compound	space group	case	theory	result	experiment
PtTlF₃	#221	-	MACE-MPA-0 (machine-learned potential)	volume 17 Å³/atom	-
H3PS4	Cm	-	PBEsol+D3(BJ)	mean electron effective mass 1.21 m_e	-
HfC	#225	keeping the TiC lattice	DFT (PBEsol)	density of states within about 0.2 eV of the Fermi level 0.124 states/eV per atom	-
TaTi2S2Se4	Cm	-	PBEsol+SOC	density of states within about 0.2 eV of the Fermi level 0.454 states/eV per atom	-
monoclinic ZrO₂	-	-	DFT (PBEsol)	formation energy -3.6 eV/atom	formation enthalpy -258.1 kcal/mol (monoclinic)
Cr₂Cu₂O₇	#12	-	B3LYP	calculated band gap 0.9 eV	-
PdV₂Si₂	#127	-2.25% biaxial strain parallel to (001)	vdW-DF-cx	density of states within about 0.2 eV of the Fermi level 0.844 states/eV per atom	-
NbV2P	Cmcm	-3% biaxial strain in the (001) plane	DFT (PBEsol)	density of states within about 0.2 eV of the Fermi level 0.583 states/eV per atom; energy relative to the unstrained cell 32.33 meV/atom; mean in-plane stress, positive in tension -13.05 GPa	-
CsIF6	R-3m	-	DFT-LDA	volume 18 Å³/atom	-
hexagonal ZnSe	-	under uniaxial strain of -1.5% in the [1-100] direction	optB88-vdW	calculated band gap 1.0 eV	unstrained ZnSe (hexagonal, P63mc): band gap 2.79 eV
hcp Fe	-	120° magnetic spiral	DFT (PBEsol)	net magnetic moment 0.0 μB/atom	Fe (Im-3m): saturation moment per atom 2.22 μB (magnetization)
AlKFr₂Cl₆	#225	-	HSE06 hybrid DFT	calculated band gap 5.9 eV	-
Pt₂ZrSe₄Te₂	#156	-	rev-vdW-DF2	density of states within about 0.2 eV of the Fermi level 0.248 states/eV per atom	-
Fe₃Re₅	#65	-	MACE-MPA-0 (machine-learned potential)	lowest optical phonon at the zone centre (negative if imaginary) 73.34 cm⁻¹	-
Na₂CsP	#225	-	DFT (PBEsol)	density 3.282 g/cm³; mean distance to the nearest neighbour 3.255 Å; lattice constant a 7.517 Å; mean distance from the P site to its 8 nearest neighbours 3.255 Å	-
hcp Mn	#194	P = 10 GPa, initial structure: hcp	CHGNet 0.3.0 (machine-learned potential)	volume 10 Å³/atom	Mn (I-43m) at ambient pressure: volume 12.20 Å³/atom (diffraction)